Simulation summary

When B (space group Cmce) is calculated with DFT-PBE, the E_f is 0.27 eV atom⁻¹. When B (amorphous) is measured, the formation enthalpy is 3.8 kJ/mol (298.15 K, relative to crystalline boron).
When barium aluminum silicide (BaAl2Si2) (space group P4/nmm, tetragonal) is calculated with DFT-r2SCAN, the E_f is -0.26 eV atom⁻¹.
We ran r²SCAN+U+rVV10 on HgCr2O4 (mercury chromite) (space group Fd-3m, cubic) and found that its E_f is -1.83 eV atom⁻¹.
We ran r²SCAN+rVV10 on sodium lithium lead fluoride (NaLiPb2F6) (space group P3, trigonal) and found that its E_f is -2.71 eV atom⁻¹.
When Hf2TiV3 intermetallic (space group P63/mmc, hexagonal) is calculated with DFT-PBE, the E_f is 0.07 eV atom⁻¹.
When RbMgVCl6 (space group P312) is calculated with r²SCAN+U, the E_f is -1.90 eV atom⁻¹.
We ran DFT-PBE on YPtPb intermetallic (space group P-62m, hexagonal) and found that its E_f is -0.84 eV atom⁻¹.
We ran r²SCANh on AgInGeS4 (space group I-4) and found that its E_f is -0.53 eV atom⁻¹.
We ran DFT-r2SCAN on TaCo4P3 (space group Imm2) and found that its E_f is -0.41 eV atom⁻¹.
When LiMnO2 (space group I-42d) is calculated with DFT-r2SCAN, the E_f is -2.00 eV atom⁻¹. In the lab, LiMnO2 (Pmmn) shows a formation enthalpy of -839.4 kJ/mol (powder, 300 K).
We ran DFT-r2SCAN on Pb2BO3I (space group P321, trigonal) and found that its E_f is -1.72 eV atom⁻¹.
When wurtzite manganese telluride is calculated with r²SCAN+rVV10, the E_f is -0.53 eV atom⁻¹. Experimentally, MnTe (P63/mmc) has a formation enthalpy of -26.6 kcal/mol (298 K, calorimetry).
We ran r²SCAN+U on potassium titanium fluoride (K3Ti2F9) (space group Cm, monoclinic) and found that its E_f is -3.41 eV atom⁻¹.
When PdGeF8 (space group C2/c, monoclinic) is calculated with DFT-r2SCAN, the E_f is -1.94 eV atom⁻¹.
We ran DFT-r2SCAN on lanthanum hafnium arsenide (La3HfAs5) (space group P63/mcm, hexagonal) and found that its E_f is -1.47 eV atom⁻¹.
We ran r²SCAN0 on BeH2B2O5 (space group P1, triclinic) and found that its E_f is -2.17 eV atom⁻¹.